First-principles data

zirconium vanadium nitride ZrVN₂ [P4/mmm], +1.5% uniaxial strain along [110]; DFT (PBEsol); unit-cell parameter a: 3.102 angstrom; c: 4.354 angstrom; calculated density: 6.748 g/cm3; average nearest-neighbor distance: 2.174 angstrom; d_min(V–first shell): 2.174 angstrom; longest V–X distance (X = first-shell neighbor): 2.213 angstrom
InAlN2 [P3m1]; DFT (PBEsol); unit-cell parameter a: 3.304 angstrom; c: 5.442 angstrom; calculated density: 5.481 g/cm3; average nearest-neighbor distance: 1.953 angstrom; d_min(In–first shell): 2.091 angstrom; longest In–X distance (X = first-shell neighbor): 2.172 angstrom
TaAsCl [R3m], at 2 GPa; PBE+D3(BJ); unit-cell parameter a: 3.062 angstrom; c: 41.22 angstrom; calculated density: 8.672 g/cm3; average nearest-neighbor distance: 2.608 angstrom; d_min(Cl–first shell): 2.520 angstrom; longest Cl–X distance (X = first-shell neighbor): 2.520 angstrom
Na-Sn compound Na₉Sn₄ [Cmcm]; DFT (PBE); unit-cell parameter a: 5.428 angstrom; cell parameter along the b axis: 9.415 angstrom; c: 29.28 angstrom; calculated density: 3.027 g/cm3; average nearest-neighbor distance: 3.162 angstrom; d_min(Sn–first shell): 2.847 angstrom; vs expt.: a = 5.42, b = 9.39, c = 29.62 Å (diffraction, on the paper's own axes)
Si₃C₂Ge [Imm2], -1.5% biaxial strain in the (001) plane; DFT (PBEsol); unit-cell parameter a: 3.077 angstrom; cell parameter along the b axis: 10.09 angstrom; c: 4.897 angstrom; calculated density: 3.950 g/cm3; average nearest-neighbor distance: 1.969 angstrom; d_min(Ge–first shell): 2.337 angstrom
Mn-Co-Pt-Ni compound MnCoPtNi [Pmmm], +3% biaxial strain in the (001) plane; DFT (PBEsol); unit-cell parameter a: 3.696 angstrom; cell parameter along the b axis: 3.718 angstrom; c: 3.581 angstrom; calculated density: 12.41 g/cm3; average nearest-neighbor distance: 2.573 angstrom; d_min(Pt–first shell): 2.573 angstrom
In₂CTe [R3m], +1.5% biaxial strain in the (0001) plane; DFT (PBEsol); unit-cell parameter a: 4.006 angstrom; c: 21.53 angstrom; calculated density: 6.147 g/cm3; average nearest-neighbor distance: 2.373 angstrom; d_min(In–first shell): 2.173 angstrom; longest In–X distance (X = first-shell neighbor): 2.336 angstrom
24R-ZnS [R3m], +2% uniaxial strain along [0001]; DFT (PBEsol); unit-cell parameter a: 3.770 angstrom; c: 75.81 angstrom; calculated density: 4.162 g/cm3; average nearest-neighbor distance: 2.325 angstrom; d_min(S–first shell): 2.325 angstrom; longest S–X distance (X = first-shell neighbor): 2.344 angstrom; vs expt.: unstrained ZnS (21R, R3m): a = 3.82, c = 65.52 Å (hexagonal axes); unstrained ZnS (phase not stated): density 4.09 g/cm³ (300 K)
Si₈C₇Ge [Pm], +1.2% uniaxial strain along [001]; r2SCAN meta-GGA; unit-cell parameter a: 5.530 angstrom; cell parameter along the b axis: 3.133 angstrom; c: 10.76 angstrom; calculated density: 3.451 g/cm3; average nearest-neighbor distance: 1.917 angstrom; d_min(Ge–first shell): 2.189 angstrom
tin tungsten oxide SnWO₅ [Pmn2₁]; DFT (PBEsol); unit-cell parameter a: 3.797 angstrom; cell parameter along the b axis: 3.858 angstrom; c: 13.45 angstrom; calculated density: 6.446 g/cm3; average nearest-neighbor distance: 1.887 angstrom
alpha-TiO [C2/m], -1% biaxial strain in the (001) plane; r2SCAN meta-GGA; unit-cell parameter a: 9.226 angstrom; cell parameter along the b axis: 4.095 angstrom; c: 5.881 angstrom; calculated density: 4.998 g/cm3; average nearest-neighbor distance: 2.034 angstrom; d_min(O–first shell): 1.991 angstrom; vs expt.: TiO (monoclinic vacancy-ordered TiO, C2/m): a = 5.862, b = 4.143, c = 9.342 Å (A12/m1 setting, X-ray powder diffraction, on the paper's own axes); unstrained TiO (α, monoclinic, C2/m): density 4.93 g/cm³ (theoretical density)
Sr₂RuO₂S₂ [Imm2], +1% uniaxial strain along [001]; DFT (PBE); unit-cell parameter a: 3.867 angstrom; cell parameter along the b axis: 4.604 angstrom; c: 14.66 angstrom; calculated density: 4.739 g/cm3; average nearest-neighbor distance: 2.326 angstrom; d_min(O–first shell): 1.934 angstrom
cesium rubidium indium fluoride Cs₂RbInF₆ [Fm3̄m], -1.5% uniaxial strain along [111]; DFT (PBEsol); unit-cell parameter a: 9.428 angstrom; calculated density: 4.599 g/cm3; average nearest-neighbor distance: 2.374 angstrom; d_min(Rb–first shell): 2.632 angstrom; longest Rb–X distance (X = first-shell neighbor): 2.632 angstrom; mean transverse strain ε_trans: 0.636 %
lithium lanthanum vanadium arsenide LiLaVAs₂ [Pmmm], no spin; DFT (PBEsol); unit-cell parameter a: 4.068 angstrom; cell parameter along the b axis: 4.060 angstrom; c: 5.639 angstrom; calculated density: 6.181 g/cm3; average nearest-neighbor distance: 2.642 angstrom
nickel gallium antimonide Ni₂GaSb [Pmn2₁], +3.6% biaxial strain in the (001) plane; DFT (PBEsol); unit-cell parameter a: 3.800 angstrom; cell parameter along the b axis: 5.701 angstrom; c: 5.443 angstrom; calculated density: 8.699 g/cm3; average nearest-neighbor distance: 2.459 angstrom; d_min(Sb–first shell): 2.533 angstrom
silver hafnium molybdenum fluoride Ag₂HfMoF₁₂ [Cmmm], -2% uniaxial strain along [010]; rev-vdW-DF2; unit-cell parameter a: 7.254 angstrom; cell parameter along the b axis: 7.125 angstrom; c: 9.547 angstrom; calculated density: 4.833 g/cm3; average nearest-neighbor distance: 1.974 angstrom; d_min(Ag–first shell): 2.277 angstrom
BaSrTi2O6 [Fm-3m], -0.75% biaxial strain in the (111) plane; DFT (PBEsol); unit-cell parameter a: 7.858 angstrom; calculated density: 5.705 g/cm3; average nearest-neighbor distance: 2.125 angstrom; d_min(Sr–first shell): 2.767 angstrom; longest Sr–X distance (X = first-shell neighbor): 2.789 angstrom; strain perpendicular to the (111) plane: 0.461 %
Ge₅SiN₈ [I4̄]; DFT (PBE); unit-cell parameter a: 6.835 angstrom; c: 6.773 angstrom; calculated density: 5.282 g/cm3; average nearest-neighbor distance: 1.821 angstrom; d_min(Ge–first shell): 1.849 angstrom; longest Ge–X distance (X = first-shell neighbor): 1.881 angstrom
BaSr2Sn3O9 [P4/mmm], +1.6% biaxial strain in the (001) plane; DFT (PBEsol); unit-cell parameter a: 4.150 angstrom; c: 12.15 angstrom; calculated density: 6.451 g/cm3; average nearest-neighbor distance: 2.216 angstrom; d_min(Sr–first shell): 2.873 angstrom; longest Sr–X distance (X = first-shell neighbor): 2.934 angstrom
hafnium tungsten titanium oxide Hf₂WTiO₈ [C2/m], +0.8% biaxial strain in the (010) plane; DFT (PBE); unit-cell parameter a: 9.716 angstrom; cell parameter along the b axis: 6.195 angstrom; c: 4.838 angstrom; calculated density: 8.174 g/cm3; average nearest-neighbor distance: 2.026 angstrom; d_min(Hf–first shell): 2.068 angstrom
hafnium molybdenum nitride HfMoN₂ [P4/mmm]; DFT (PBEsol); unit-cell parameter a: 3.103 angstrom; c: 4.410 angstrom; calculated density: 11.83 g/cm3; average nearest-neighbor distance: 2.194 angstrom
Ge2SiN4 [Pm], +2% uniaxial strain along [010]; DFT-LDA; unit-cell parameter a: 7.819 angstrom; cell parameter along the b axis: 3.068 angstrom; c: 7.830 angstrom; calculated density: 4.673 g/cm3; average nearest-neighbor distance: 1.781 angstrom; d_min(N–first shell): 1.731 angstrom
CdZnSeTe [R3m]; DFT (PBE); unit-cell parameter a: 4.368 angstrom; c: 21.36 angstrom; calculated density: 5.425 g/cm3; average nearest-neighbor distance: 2.578 angstrom; d_min(Se–first shell): 2.479 angstrom; longest Se–X distance (X = first-shell neighbor): 2.682 angstrom
Cs₃BrI₂ [I4/mmm], -2.25% biaxial strain in the (001) plane; DFT (PBEsol); unit-cell parameter a: 5.199 angstrom; c: 22.57 angstrom; calculated density: 3.987 g/cm3; average nearest-neighbor distance: 3.658 angstrom; d_min(Br–first shell): 3.636 angstrom; longest Br–X distance (X = first-shell neighbor): 3.676 angstrom
gallium aluminum oxide GaAlO₃ [R3̄], +1.5% biaxial strain in the (0001) plane; DFT (PBE); unit-cell parameter a: 5.006 angstrom; c: 13.29 angstrom; calculated density: 4.997 g/cm3; average nearest-neighbor distance: 1.917 angstrom; d_min(O–first shell): 1.908 angstrom; longest O–X distance (X = first-shell neighbor): 2.146 angstrom
HfZrGe2O8 [I-4], -1% biaxial strain in the (001) plane; DFT (PBE); unit-cell parameter a: 4.850 angstrom; c: 10.74 angstrom; calculated density: 7.137 g/cm3; average nearest-neighbor distance: 1.843 angstrom; d_min(Zr–first shell): 2.132 angstrom; longest Zr–X distance (X = first-shell neighbor): 2.299 angstrom
hafnium niobium oxide HfNbO₄ [P4̄m2], +2% biaxial strain in the (001) plane; DFT (PBE); unit-cell parameter a: 3.650 angstrom; c: 5.103 angstrom; calculated density: 8.193 g/cm3; average nearest-neighbor distance: 2.072 angstrom; d_min(O–first shell): 2.064 angstrom; longest O–X distance (X = first-shell neighbor): 2.081 angstrom
CuPt-ordered Ga₂PAs; DFT (PBE); unit-cell parameter a: 3.977 angstrom; c: 19.50 angstrom; calculated density: 4.577 g/cm3; average nearest-neighbor distance: 2.411 angstrom
molybdenum nickel carbide Mo₃Ni₂C [P4₁32]; DFT (PBE); unit-cell parameter a: 6.679 angstrom
rutile MgF2 [P42/mnm], +1% biaxial strain in the (001) plane; DFT (PBE); unit-cell parameter a: 4.731 angstrom; c: 3.066 angstrom; calculated density: 3.015 g/cm3; average nearest-neighbor distance: 2.019 angstrom; d_min(Mg–first shell): 2.019 angstrom; longest Mg–X distance (X = first-shell neighbor): 2.031 angstrom; vs expt.: unstrained MgF2 (P42/mnm): density 3.2 g/cm³; unstrained MgF2 (rutile, P42/mnm): a = 4.64, c = 3.06 Å
yavapaiite-type BaMoP₂O₈, -1% biaxial strain in the (001) plane; DFT (PBEsol); unit-cell parameter a: 8.311 angstrom; cell parameter along the b axis: 5.214 angstrom; c: 7.837 angstrom; calculated density: 4.151 g/cm3; average nearest-neighbor distance: 1.678 angstrom; d_min(P–first shell): 1.520 angstrom; vs expt.: BaMoP2O8 (C2/m): a = 8.178, b = 5.278, c = 7.802 Å (2 K, high-resolution neutron powder diffraction, on the paper's own axes)
FeNiSbI [P3m1]; DFT (PBEsol); unit-cell parameter a: 3.930 angstrom; c: 5.311 angstrom; calculated density: 8.489 g/cm3; average nearest-neighbor distance: 2.567 angstrom